Experiment gives unstrained Si (Fd-3m) a volume of 20.02 Å³/atom (298 K, diffraction). CAM-B3LYP predicts that hexagonal diamond silicon in P6_3/mmc, #194 (-1% (11-20) biaxial strain) has a cell volume per atom of 19.8 Å^3/atom.